Simulation summary

| crystal | symmetry | case | method | remark | ω_max(Γ) [cm^-1] | experiment |
|---|---|---|---|---|---|---|
| beta-tin selenide | Cmcm | under biaxial strain of +0.8% in the (010) plane | rev-vdW-DF2 | without LO-TO splitting | 162 | - |
| wurtzite InP | P63mc | +1.6% uniaxial strain along [1-100] | SevenNet-l3i5 (machine-learned potential) | without LO-TO splitting | 329 | unstrained InP (zinc blende (B3), F-43m): highest zone-centre phonon = 306.9 cm⁻¹ (confocal micro-Raman) |
| KMgBiH6 | P3m1 | - | MACE-MPA-0 (machine-learned potential) | without LO-TO splitting | 1631 | - |
| SnTa4C3Ge2 | P3m1 | - | PET-MAD-S 1.6 (machine-learned potential) | doubtful: it relaxed to a cell whose proportions differ from the given one's by over 8%; without LO-TO splitting | 719 | - |
| Al2B2N3P | P-6m2 | - | PBE+D3(BJ) | without LO-TO splitting | 1166 | - |
| ordered Sn0.5Si0.5O2 | Cmmm | - | DFT (PBE) | without LO-TO splitting | 802 | - |
| ordered Ba0.5Ca0.5ZrO3 | Amm2 | - | rigid-ion Morse (force field) | without LO-TO splitting | 910 | - |
| cubic scandium nitride | - | +1.2% [110] uniaxial strain | PET-MAD-S 1.6 (machine-learned potential) | without LO-TO splitting | 372 | ScN (Fm-3m): highest zone-centre phonon = 340.7 cm⁻¹ (film, spectroscopic ellipsometry) |
| ordered Ga0.5Al0.5As0.5Sb0.5 | R3m | - | DFT (PBEsol) | without LO-TO splitting | 322 | - |
| AgIn | P-6m2 | under biaxial strain of +1.5% in the (0001) plane | DFT (PBEsol) | without LO-TO splitting | 154 | - |
| wurtzite cadmium sulfide | P63mc | under biaxial strain of +2% in the (0001) plane | CHGNet 0.3.0+D3(BJ) (machine-learned potential) | without LO-TO splitting | 239 | CdS (F-43m): highest zone-centre phonon = 246 cm⁻¹ (film, 4.1 nm, 100 K, in situ resonant Raman) |
| Cu4NF | P-43m | - | SevenNet-l3i5 (machine-learned potential) | without LO-TO splitting | 609 | - |
| Ca3Y3Sn2 | Pmmm | - | DFT (PBE) | without LO-TO splitting | 216 | - |
| WCrO6 | - | 2D form | DFT (PBEsol) | without LO-TO splitting | 1069 | - |
| rubidium tin bromide | Pm-3m | - | DFT (PBE) | without LO-TO splitting | 39 | - |
| ordered Si0.5Ge0.5 | P3m1 | +3% biaxial (0001) strain at constant perpendicular cell length | MACE-MPA-0 (machine-learned potential) | without LO-TO splitting | 386 | Si0.5Ge0.5 (diamond-type random alloy, Fd-3m): highest zone-centre phonon = 490 cm⁻¹ (film, 300 K, Raman scattering) |
| ordered W0.5Mo0.5Se2 | P-6m2 | under biaxial strain of +1% in the (0001) plane | PBE+D3(BJ) | without LO-TO splitting | 346 | - |
| ordered PbZr0.5Ti0.5O3 | P4/mmm | - | MACE-MPA-0 (machine-learned potential) | without LO-TO splitting | 749 | - |
| WCr2B3 | Amm2 | - | PET-OMat-S (machine-learned potential) | without LO-TO splitting | 856 | - |
| CuGaOTe | P3m1 | - | MACE-MPA-0 (machine-learned potential) | without LO-TO splitting | 340 | - |
| MgPbZr2S6 | Pmm2 | - | PET-MAD-S 1.6 (machine-learned potential) | without LO-TO splitting | 424 | - |
| AuGaPAs | Pmm2 | - | PET-OMat-S (machine-learned potential) | without LO-TO splitting | 327 | - |
| ZnHgSe2 | P-4m2 | - | r2SCAN meta-GGA | without LO-TO splitting | 198 | - |
| ordered CdSe0.5Te0.5 | P-4m2 | - | DFT-LDA | without LO-TO splitting | 178 | - |